Computed values

formula; symmetry; functional; anisotropic Eliashberg Tc [K]; expt.
BeNbSi; P-6m2, #187; anisotropic Eliashberg theory in PBEsol; 0.7; -
Al2YSi2; P-3m1, #164; anisotropic Eliashberg theory in PBEsol; 0.0; -
Pd2Ba3; R3m, #160; anisotropic Eliashberg theory in PBEsol; 0.0; -
PtMg2Si; P63/mmc, #194; anisotropic Eliashberg theory in PBEsol; 0.0; -
InY3O; Pm-3m, #221; anisotropic Eliashberg theory in PBEsol; 0.1; -
Zn2CuRh; I4/mmm, #139; anisotropic Eliashberg theory in PBEsol; 0.0; -
Hf2Si; I4/mcm, #140; anisotropic Eliashberg theory in PBEsol; 0.0; -
AlScSi; Cmcm, #63; anisotropic Eliashberg theory in PBEsol; 0.0; -
ordered Ba0.5Sr0.5Ga; Amm2, #38; anisotropic Eliashberg theory in PBEsol; 5.9; -
InPo; Fm-3m, #225; anisotropic Eliashberg theory in PBEsol; 1.6; -
AlBe2La; R3m, #160; anisotropic Eliashberg theory in PBEsol; 0.3; -
B1 LuS; -; anisotropic Eliashberg theory in PBEsol; 3.3; -
Au5Ca3; P-62m, #189; anisotropic Eliashberg theory in PBEsol; 0.0; -
TiN; P63/mmc; anisotropic Eliashberg theory in PBEsol; 4.3; TiN (rock-salt (B1), Fm-3m): superconducting temperature = 5.6 K
SnSc2I2; R-3m, #166; anisotropic Eliashberg theory in PBEsol; 0.0; -
Os2CaSi2; I4/mmm, #139; anisotropic Eliashberg theory in PBEsol; 0.0; -
TlAu4Sr; F-43m, #216; anisotropic Eliashberg theory in PBEsol; 3.9; -
Nb3Zr; Fm-3m, #225; anisotropic Eliashberg theory in PBEsol; 23.3; Nb0.75Zr0.25 (alloy, Im-3m): superconducting temperature = 10.67 K
SrGa4; I4/mmm; anisotropic Eliashberg theory in PBEsol; 0.0; -
CaAc3P2Te2; R-3m; anisotropic Eliashberg theory in PBEsol; 0.0; -
TiHf3C3N; Pm-3m, #221; anisotropic Eliashberg theory in PBEsol; 0.3; -
PbCdNa; P4/nmm, #129; anisotropic Eliashberg theory in PBEsol; 0.1; -
AuCu3-type Ga3Sc; -; anisotropic Eliashberg theory in PBEsol; 1.7; superconducting temperature = 2.1 K (give or take 0.2, by magnetisation, heat capacity and resistivity, on a single crystal)
In4Ni4Ca3; I-43m, #217; anisotropic Eliashberg theory in PBEsol; 0.0; -
PaAsO; P4/nmm, #129; anisotropic Eliashberg theory in PBEsol; 0.0; -
GaCu2Sr2; R-3m, #166; anisotropic Eliashberg theory in PBEsol; 0.1; -
Tl3Th; Pm-3m, #221; anisotropic Eliashberg theory in PBEsol; 0.2; superconducting temperature = 0.87 K
Ba4AgPbP; P4/mmm; anisotropic Eliashberg theory in PBEsol; 0.0; -
PtLi2Ge; F-43m, #216; anisotropic Eliashberg theory in PBEsol; 1.3; -
PdBiS; P213, #198; anisotropic Eliashberg theory in PBEsol; 0.3; -
Y4AsS3; I4/mmm; anisotropic Eliashberg theory in PBEsol; 0.9; -
CuLi2Si2; I41/amd, #141; anisotropic Eliashberg theory in PBEsol; 0.0; -